PBEsol run on Cs2PdC2 (P-3m1) finished: calculated widest gap near the Fermi level = 1.680 eV, calculated gap between filled and empty levels = 1.680 eV
revPBE run on ordered LiTa0.5Nb0.5O3 (R-3), tungsten-on-niobium substitution, 1 in 4 finished: calculated widest gap near the Fermi level = 2.574 eV, calculated gap between filled and empty levels = 0.000 eV
revPBE+D3(BJ) run on Mg5ZnO6 (Amm2), neutral vacancy on the magnesium sublattice (site 2 of 5), 48-atom cell (remark: doubtful: the moment doesn't fit the electron count, so bands are partly filled on this k-mesh) finished: calculated widest gap near the Fermi level = 2.878 eV, calculated gap between filled and empty levels = 0.000 eV
PBE run on ordered Mg0.5Cd0.5Ga2O4 (F-43m), neutral cadmium-on-gallium antisite defect, 28-atom cell (remark: doubtful: the moment doesn't fit the electron count, so bands are partly filled on this k-mesh) finished: calculated widest gap near the Fermi level = 1.675 eV, calculated gap between filled and empty levels = 0.000 eV
HSE06 run on WO3 (Cmcm) finished: calculated widest gap near the Fermi level = 2.795 eV, calculated gap between filled and empty levels = 2.795 eV; vs lab value: WO3 (P21/c): band gap 2.7 eV (indirect)
HSE06@PBE run on Sb2Se3, two-dimensional crystal finished: calculated widest gap near the Fermi level = 1.267 eV, calculated gap between filled and empty levels = 1.267 eV
AM05 run on ordered ZnS0.8Te0.2 (Cm), selenium-on-sulfur substitution (site 2 of 4), 1 in 12 finished: calculated widest gap near the Fermi level = 0.460 eV, calculated gap between filled and empty levels = 0.460 eV
r²SCAN0 run on ordered MgGe0.5Si0.5N2 (Pc), sulfur-on-nitrogen substitution (site 1 of 4), 12.5% S finished: calculated widest gap near the Fermi level = 3.039 eV, calculated gap between filled and empty levels = 1.302 eV, net spin moment of the cell = 0.986 μB, largest spin moment on one atom = 0.136 μB
LDA run on t-Se finished: calculated widest gap near the Fermi level = 0.351 eV, calculated gap between filled and empty levels = 0.351 eV; vs lab value: band gap 1.89 eV (300 K)
HSE06@PBE run on ordered W0.5Mo0.5S2 (Pmma) finished: calculated widest gap near the Fermi level = 1.361 eV, calculated gap between filled and empty levels = 1.361 eV; vs lab value: W0.5Mo0.5S2 (alloy, P63/mmc): band gap 1.4 eV (photoluminescence at ambient conditions)
r2SCAN run on WSeS (P-6m2) finished: calculated widest gap near the Fermi level = 0.682 eV, calculated gap between filled and empty levels = 0.682 eV; vs lab value: WSeS (P3m1): optical gap 1.89 eV (film, 1 layer, 4 K, reflectance contrast and photoluminescence)
HSEsol run on ordered YIn0.5Ga0.5AlN3 (P1) finished: calculated widest gap near the Fermi level = 3.377 eV, calculated gap between filled and empty levels = 3.377 eV
r2SCAN run on SnMgO2 (P21/m), antimony-on-tin substitution, 1 in 8 (remark: doubtful: the moment doesn't fit the electron count, so bands are partly filled on this k-mesh) finished: calculated widest gap near the Fermi level = 1.415 eV, calculated gap between filled and empty levels = 0.000 eV
PBEsol run on ZnO, nitrogen-on-oxygen substitution, 4.17% N finished: calculated widest gap near the Fermi level = 0.567 eV, calculated gap between filled and empty levels = 0.000 eV; vs lab value: undoped ZnO (wurtzite, P63mc): band gap 3.37 eV
r²SCAN+D3(BJ)-ATM run on In2GaAs3 (Imm2) finished: calculated widest gap near the Fermi level = 0.298 eV, calculated gap between filled and empty levels = 0.298 eV
PBEsol run on ScCdAlO4 (R3m) finished: calculated widest gap near the Fermi level = 2.115 eV, calculated gap between filled and empty levels = 2.115 eV
B3LYP run on ordered AlAs0.875Sb0.125 (C2) finished: calculated widest gap near the Fermi level = 2.576 eV, calculated gap between filled and empty levels = 2.576 eV
r²SCAN0 run on CdHgBe3Se5 (Imm2), neutral vacancy on the selenium sublattice (site 5 of 5), 50-atom cell finished: calculated widest gap near the Fermi level = 3.098 eV, calculated gap between filled and empty levels = 3.098 eV
PBE run on Sb2SSeTe, two-dimensional crystal finished: calculated widest gap near the Fermi level = 0.736 eV, calculated gap between filled and empty levels = 0.736 eV
PBEsol run on high-temperature clinoenstatite (MgSiO3) (C2/c) finished: calculated widest gap near the Fermi level = 4.565 eV, calculated gap between filled and empty levels = 4.565 eV; vs lab value: MgSiO3 (enstatite, Pbca): band gap 8.8 eV (300 K, normal-incidence specular reflectance)
mBJ run on ordered Ge0.0625Si0.9375 (Cm), indium-on-silicon substitution (site 3 of 15), 1 in 45 finished: calculated widest gap near the Fermi level = 0.810 eV, calculated gap between filled and empty levels = 0.000 eV
HSE06@PBE run on ordered W0.5Mo0.5SeTe (P3m1) finished: calculated widest gap near the Fermi level = 1.135 eV, calculated gap between filled and empty levels = 1.135 eV
HSE06+D3(BJ) run on ZnSnAsP (Cc), neutral interstitial oxygen, 32-atom cell finished: calculated widest gap near the Fermi level = 1.229 eV, calculated gap between filled and empty levels = 1.229 eV
PBEsol run on Al3GaO6 (R3), W substituting for Al (site 3 of 3), 1 in 12 finished: calculated widest gap near the Fermi level = 3.563 eV, calculated gap between filled and empty levels = 0.762 eV; vs lab value: Al3GaO6 (alloy, R-3c): band gap 7.88 eV (film, XPS energy-loss onset)